## ZrNbCO (No. 123), at the lattice parameters of ZrNbCN
PBEsol results
resistivity from phonons at 300 K (in the basal plane): 21.98 μΩ cm
resistivity from phonons at 300 K (along c): 41.58 μΩ cm
electron-phonon coupling constant λ: 1.084
electrons' mean free path at 300 K: 3.037 nm

## intermetallic BaAu$_{2}$Ga (No. 166)
PBEsol results
elastic constant C13: 37.98 GPa
elastic constant C33: 79.75 GPa
elastic constant C44: 14.66 GPa
Drude plasma energy (mean over directions): 5.531 eV
Drude plasma energy (in the basal plane): 6.526 eV
resistivity times mean free path, ρλ (mean over directions): 14.06 10⁻¹⁶ Ω m²

## Al$_{5}$NP$_{4}$ (No. 44)
PBEsol results
mean electron effective mass: 0.41 m_e

## InB$_{4}$Sb$_{5}$ (No. 44)
SevenNet-0 (machine-learned potential) results
formation energy: 0.35 eV/atom

## ScZrRuCo (P4mm), +2.4% biaxial strain in the (100) plane
HSE06 results
density of states within about 0.2 eV of the Fermi level: 0.229 states/eV per atom
mean Fermi velocity: 5.751 10⁵ m/s
energy relative to the unstrained cell: 14.76 meV/atom
mean in-plane stress, positive in tension: 7.155 GPa

## hafnium tin sulfide (Hf$_{2}$Sn$_{3}$S$_{10}$) (No. 164), under +1.8% shear between [11$\bar{2}$0] and [0001]
r2SCAN+D3(BJ) results
computed smallest direct gap: 1.986 eV

## Cu2In2S3Te (C2), +1.2% shear strain between [100] and [010]
HSE06 results
computed band gap: 1.16 eV

## TaPtSe$_{3}$Te (No. 8), under biaxial strain of -3.6% in the (100) plane, other dimensions fixed
vdW-DF-cx results
energy relative to the unstrained cell: 31.58 meV/atom
mean in-plane stress, positive in tension: -6.561 GPa

## intermetallic Ta$_{3}$MoW$_{4}$ (No. 123)
r2SCAN results
density of states within about 0.2 eV of the Fermi level: 0.494 states/eV per atom

## ordered Ga$_{0.5}$Al$_{0.5}$P (No. 115), under +6.75% shear between [100] and [001]
MACE-MPA-0 (machine-learned potential) results
energy relative to the unstrained cell: 16.64 meV/atom
shear stress: 3.767 GPa

## NiS (Fm-3m)
HSE06 results
computed band gap: 0.00 eV
experiment: NiS (hexagonal NiAs-type, low-temperature phase, P63/mmc): band gap 0.15 eV (single crystal, optical reflectivity)

## manganese silicide (MnSi$_{4}$) (No. 229), at the lattice parameters of MnGe$_{4}$
r2SCAN results
net magnetic moment: 0.64 μB/atom

## strontium calcium thallium arsenide (SrCa$_{2}$Tl$_{2}$As$_{4}$) (No. 12)
PET-OMat-S (machine-learned potential) results
shear modulus (Hill average): 18.23 GPa
Young's modulus (Hill average): 46.01 GPa
Poisson's ratio (Hill average): 0.262
longitudinal speed of sound in a polycrystal: 3.279 km/s
transverse speed of sound in a polycrystal: 1.863 km/s
elastic Debye temperature: 196.8 K

## MnTe (F-43m), on the lattice of MgTe
WC results
largest spin moment on one atom: 4.412 μB
experiment: unstrained MnTe (hexagonal NiAs type, P63/mmc): ordered moment 4.8 μB (for Mn, neutron diffraction)

## HgF2 (Pnma), +3% uniaxial strain along [100]
r2SCAN results
energy relative to the unstrained cell: 2.290 meV/atom
uniaxial stress, positive in tension: 1.860 GPa

## InBPSb (No. 160), -1% axial strain in the [0001] direction
r2SCAN results
computed band gap: 0.74 eV

## intermetallic BaAlGaSn$_{2}$ (No. 119), at the lattice parameters of BaMgGaSn$_{2}$
LDA results
density of states within about 0.2 eV of the Fermi level: 0.384 states/eV per atom

## V3Hg (Pm-3n)
SevenNet-0 (machine-learned potential) results
shear modulus (Hill average): 25.72 GPa
Young's modulus (Hill average): 73.34 GPa
elastic constant C11: 237.6 GPa
elastic constant C12: 128.6 GPa
elastic constant C44: 14.73 GPa
Poisson's ratio (Hill average): 0.426

## intermetallic Sc$_{2}$Co$_{3}$Ga (No. 166), -0.5% axial strain in the [1$\bar{1}$00] direction
LDA results
volume: 13.2 Å³/atom

## strontium magnesium zinc fluoride (SrMgZn$_{2}$F$_{8}$) (No. 65), (001) plane strained biaxially by +2.4%
B1WC results
computed smallest direct gap: 6.696 eV

## barium lanthanum tantalum oxide (Ba$_{2}$LaTaO$_{6}$) (No. 148)
HSE06 results
volume: 16.1 Å³/atom

## sodium zinc phosphide (NaZnP) (No. 129)
rSCAN results
computed band gap: 1.21 eV

## barium gallium vanadium oxide (Ba$_{2}$GaVO$_{6}$) (No. 225)
GW (G0W0 from HSE06) results
computed band gap: 2.96 eV

## Cu$_{2}$MgSnSSe$_{3}$ (No. 8), at the lattice parameters of Cu$_{2}$CdSnSSe$_{3}$
MACE-MPA-0 (machine-learned potential) results
lowest optical phonon at the zone centre (negative if imaginary): 61.14 cm⁻¹

## Cd$_{3}$GeI$_{8}$ (No. 166), (0001) plane strained biaxially by +1%
r2SCAN+rVV10 results
energy relative to the unstrained cell: 1.151 meV/atom
mean in-plane stress, positive in tension: 0.505 GPa

## intermetallic MoCu$_{2}$ (No. 123)
HSE06 results
remark: doubtful: it includes the strain energy of another functional's geometry
formation energy: 0.94 eV/atom

## strontium calcium palladium oxide (SrCaPd$_{2}$O$_{6}$) (No. 38)
TASK results
remark: doubtful
hole mass (harmonic mean over directions): 2.197 m_e

## Fe5Ga (Cmmm)
PBEsol results
density of states within about 0.2 eV of the Fermi level: 0.872 states/eV per atom
spin polarisation near the Fermi level: -10.72 %
shear modulus (Hill average): 76.77 GPa
Young's modulus (Hill average): 202.1 GPa
largest spin moment on one atom: 2.325 μB
Poisson's ratio (Hill average): 0.316

## intermetallic Au$_{2}$CuIn$_{2}$Sn (No. 160)
r2SCAN results
formation energy: -0.13 eV/atom

## scandium indium niobium sulfide (ScInNb$_{2}$S$_{8}$) (No. 3)
LDA results
volume: 20.0 Å³/atom

## L11 PdAg (No. 166)
EAM (force field) results
volume: 15.7 Å³/atom

## intermetallic Mg$_{7}$Sn (No. 225)
PET-MAD-S 1.6 (machine-learned potential) results
lowest optical phonon at the zone centre (negative if imaginary): 96.09 cm⁻¹